Calculated properties

Compound	Method	Formation enthalpy [eV atom⁻¹]	observed
fluorite thoria	r²SCAN+rVV10	-4.2	formation enthalpy -1226 kJ/mol (cubic, thermochemical tables)